First-principles data

monoclinic RbLiCdO2 [C2/m], (001) plane strained biaxially by +3%, remaining dimensions unchanged
functional: DFT-r2SCAN
calculated lowest direct band-gap energy E_dir: 1.657 eV

tetragonal Ag2ZnSiO4 [I-42m]
functional: DD-r²SCANH
calculated lowest direct band-gap energy E_dir: 3.299 eV

monoclinic Ca2MoO5 [C2], P = 9 GPa
functional: DFT (LDA)
calculated lowest direct band-gap energy E_dir: 3.058 eV

cubic barium zirconium oxide
functional: B3PW91
calculated lowest direct band-gap energy E_dir: 5.210 eV
expt.: smallest direct gap 4.89 eV (cubic perovskite, UV-visible transmittance)

rhombohedral AgNa2YCl6 [R3], with the lattice vectors of KNa2YCl6
functional: DFT-r2SCAN
calculated lowest direct band-gap energy E_dir: 4.170 eV

CdHgZn2Te4 [P-42m]
functional: vdW-DF-cx
calculated lowest direct band-gap energy E_dir: 0.485 eV

Sr2SiF8 [C2/m]
functional: r²SCANh
calculated lowest direct band-gap energy E_dir: 8.660 eV

orthorhombic Cs2La2ZnCdTe6 [Amm2]
functional: DFT-HSE06
calculated lowest direct band-gap energy E_dir: 2.412 eV